[r2SCAN meta-GGA] BaGaSn2 (P4/nmm): computed band gap = 0.00 eV
[r2SCAN+rVV10] ZnCoS2 (Pna21): computed band gap = 1.38 eV
[HSE06 hybrid DFT] KAsSe₂ (Cc, monoclinic): computed band gap = 2.42 eV
[HSE06 hybrid DFT] SrEuCo4As4 (Cmmm): computed band gap = 0.00 eV
[HSE06 hybrid DFT] Rb2(N3)I (P4/mbm): computed band gap = 5.26 eV
[HSE06 hybrid DFT] KBrO3 (R3m): computed band gap = 5.20 eV
[HSE06 hybrid DFT] thallium mercury tin telluride Tl₂HgSnTe₄ (I4̄2m, tetragonal): computed band gap = 0.70 eV
[HSE06 hybrid DFT] sodium strontium arsenide NaSrAs (P6₃/mmc, hexagonal): computed band gap = 1.29 eV
[r2SCAN meta-GGA] cobalt nickel boride Co₅Ni₃B₇ (Imm2, orthorhombic): computed band gap = 0.00 eV
[HSE06 hybrid DFT] Bi₃OF₇ (Cm, monoclinic): computed band gap = 4.89 eV
[GW (G0W0 from HSE06)] Cs3Au3As2 (R-3m), start: HSE06: computed band gap = 2.37 eV
[HSE06 hybrid DFT] GaO(OH) (R3m): computed band gap = 5.64 eV; vs experiment: GaO(OH) (Pnma): band gap 5.27 eV (film)